According to DFT (PBEsol), a neutral Ga monovacancy (V_Ga) (site 5 of 6) in InGa6As7 (Cm) (cell size N_atoms = 42) (remark: doubtful: it relaxed to a cell whose proportions differ from the given one's by over 8%) has a total spin magnetic moment of the cell of 0.564 μB and a largest on-site spin moment of 0.105 μB.

According to DFT (PBEsol), Sb2ScAlO6 (R3m) has a Θ_D (elastic) of 390.4 K.

According to r2SCAN+SOC, a (1 1 1) slab of Y6Al2N (Fm-3m) (21.9 Å slab) has a density of states within about 0.2 eV of the Fermi energy of 0.867 states/eV per atom.

According to r2SCAN+SOC, a W-on-Zr substitution (W_Zr) (site 1 of 4) in HfZr4MoN6 (P3m1) (site fraction 1/16) (remark: doubtful: it includes the strain energy of another functional's geometry) has a substitution energy of 2.94 eV.

According to r2SCAN meta-GGA, a (1 0 0) slab of RbAgO2 (C2/c) (13.1 Å slab) has a surface energy σ of 0.46 J/m^2.

At the PBEsol+DMFT level, the (111) surface of Cr (Pm-3n) (4.2 Å film) shows a largest long-lived d-shell local moment in the paramagnetic state of 4.526 μB and a largest instantaneous d-electron local moment of 4.587 μB.

According to WC, Hf2SnN4 (Cmcm) has a calculated band gap of 0.51 eV.

At the DFT (PBEsol) level, LaVOSe2 (C2/m) shows a calculated band gap of 0.00 eV.

At the mBEEF level, a Re-on-Zn substitution (Re_Zn) in hexagonal ZnSe (site fraction 1/24) shows a total spin magnetic moment of the cell of 1 μB and a largest on-site spin moment of 0.660 μB.

At the SOGGA level, a Zn-on-vanadium substitution (Zn_V) in orthorhombic InVO4 (site fraction 1/6) (remark: doubtful: it includes the strain energy of another functional's geometry) shows a substitution energy of 10.00 eV.

At the r2SCAN meta-GGA level, a (11-20) slab of Sc6TeO12 (R-3) (9.2 Å slab) shows a calculated band gap of 3.79 eV.

At the r2SCAN meta-GGA level, Nb5Ru (Cmmm) shows a reflectance at 589 nm of 67.51 %, an imaginary part of the refractive index at 589 nm of 4.713, a n(193 nm) of 0.988 and an imaginary part of the refractive index at 193 nm of 2.927.

At the r2SCAN meta-GGA level, Hf3Ge2 (P4/mbm) shows a unit-cell edge length a of 7.115 Å and a unit cell dimension c of 3.704 Å. As measured, Hf3Ge2 (P4/mbm) has a = 7.06, c = 3.72 Å (U3Si2 type).

According to r2SCAN+D3(BJ), an Ag-on-Ti substitution (Ag_Ti) in Ruddlesden–Popper Sr3Ti2O7 (site fraction 1/8) has a calculated largest spacing between adjacent energy levels near the Fermi level of 0.877 eV and a calculated energy gap between occupied and unoccupied states of 0.000 eV. As measured, undoped Sr3Ti2O7 (I4/mmm) has a band gap of 3.44 eV (powder, 295 K, diffuse reflectance).

According to DFT (PBEsol), a P-on-Sb substitution (P_Sb) (4-fold site) in Ba2Cu4AsSb3 (C222) (site fraction 1/9) has a substitution energy of -0.18 eV.

At the mBJ level, Ge2Mg2SeS2Te (Cm) shows an absorption edge at α = 10 μm⁻¹ of 1.959 eV, a reflectance at 589 nm of 43.42 %, a n(589 nm) of 4.691, an imaginary part of the refractive index at 589 nm of 0.881, a n(193 nm) of 1.726 and an imaginary part of the refractive index at 193 nm of 1.927.